Simulation summary

compound  space group  case  experiment  theory  remark  result
Ag2Cu2TiS4  I-42m  -  -  vdW-DF-C09  doubtful: it includes the strain energy of another functional's geometry  E_f -0.60 eV per atom
AgCuHfSe3  Cmcm  -  -  DFT (r2SCAN)  -  calculated band gap 0.55 eV
Na4H4TeS3  P1  -  -  DFT (r2SCAN)  -  incompressibility 22 GPa
KHSe  R3m  -  -  hybrid DFT (HSE06)  -  calculated smallest direct gap 3.704 eV; hole effective mass (harmonic mean over directions) 0.923 mₑ; Hill-averaged shear modulus G_H 5.01 GPa; VRH Young's modulus 13.30 GPa; elastic stiffness coefficient c11 22.29 GPa; elastic stiffness coefficient c12 13.33 GPa
HgBe3S2Te2  R3m  -  -  hybrid DFT (HSE06)  -  atomic volume 22.4 A^3/atom
ZnAl2O4 spinel  Fd-3m  -  volume 9.44 Å³/atom (diffraction)  r²SCAN+D3(BJ)-ATM  -  atomic volume 9.4 A^3/atom
Pb3Bi2Te6  R-3m  -  -  DFT-LDA  -  hole effective mass (harmonic mean over directions) 0.075 mₑ; Hill-averaged shear modulus G_H 27.43 GPa; VRH Young's modulus 68.13 GPa; elastic stiffness coefficient c11 84.62 GPa; elastic stiffness coefficient c12 20.82 GPa
LiIrSe2  R-3m  +1.5% biaxial strain in the (11-20) plane  -  DFT (PBEsol)  doubtful  average high-frequency dielectric constant 14.01; directionally averaged long-wavelength refractive index 3.743
Pd2Al  Cmc21  on the lattice of Au2Al  -  optB86b-vdW  -  electronic DOS in a window of about ±0.2 eV centered on the Fermi energy 0.371 states/eV per atom
Mg2SnPbS2Se2  Cm  -  -  DFT (r2SCAN)  without LO-TO splitting  top zone-centre optical mode 304 1/cm
CaAu2Si2  I4/mmm  -  -  DFT (r2SCAN)  -  phonon-limited in-plane resistivity ρ_ab at 300 K 15.22 uOhm cm; c-axis electron-phonon resistivity at 300 K 9.713 uOhm cm; electron-phonon interaction constant lambda 0.348; electron MFP at 300 K 12.05 nm
Ba3FeBi2O9  P-3m1  at 1.5 GPa  -  OFR2  -  electronic DOS in a window of about ±0.4 eV centered on the Fermi energy 0.127 states/eV per atom; spin polarisation near the Fermi level 20.64 %; largest local spin magnetic moment μ_spin 3.588 μ_B
AlTaO4  F-43m  -  AlTaO4 (C2/m): volume 11.73 Å³/atom (diffraction)  DFT-LDA  -  atomic volume 23.3 A^3/atom
ordered Sr0.5Ba0.5S0.5Se0.5  R3m  -  -  revM11  -  calculated smallest direct gap 8.181 eV
LuGaO3  Imma  -  -  DFT (PBEsol)  doubtful  hole effective mass (harmonic mean over directions) 1.337 mₑ
Pd3AlGa2O6  C2/m  -  -  RPA@r²SCAN  -  mixing energy relative to PdGaO2 and PdAlO2 in the R-3m structure -7.160 meV atom⁻¹
γ-CuTi-type TiAg  -  -  -  PET-MAD-S 1.6 (machine-learned potential)  -  lowest zone-center optical phonon frequency (negative if imaginary) 98.88 1/cm
Ba2SnF8  C2/m  -  -  PET-MAD-S 1.6 (machine-learned potential)  -  Debye temperature from elastic constants 222.6 K
Cs2AuI  R-3m  -  -  SevenNet-0 (machine-learned potential)  -  lowest zone-center optical phonon frequency (negative if imaginary) 31.07 1/cm
Mg2ZnCd2S2Te3  Cm  -  -  r²SCAN+D3(BJ)-ATM  doubtful: it includes the strain energy of another functional's geometry  E_f -0.87 eV per atom
PdSnTe4  C2/m  on the lattice of PdSnSe4  -  vdW-DF2  -  electronic DOS in a window of about ±0.2 eV centered on the Fermi energy 0.510 states/eV per atom
RbO2Cl  Cmcm  +0.5% biaxial strain in the (001) plane  -  DFT (r2SCAN)  -  lattice constant a 6.381 angstrom; b-axis length 6.494 angstrom; c-axis lattice parameter 7.781 angstrom; density ρ 3.150 g/cc; mean NN distance 1.919 angstrom; shortest center-to-vertex distance in the O coordination polyhedron 1.573 angstrom
LiF2H  P6_3/mmc  -  LiF2H (R-3m): refractive index 1.408 (at 589 nm, greatest principal value)  DFT (r2SCAN)  -  lowest zone-center optical phonon frequency (negative if imaginary) 31.69 1/cm; average high-frequency dielectric constant 1.880; directionally averaged long-wavelength refractive index 1.371; birefringence Δn (n_e − n_o) 0.097
NiAg2In4  R-3m  -  -  DFT (PBEsol)  -  calculated band gap 0.00 eV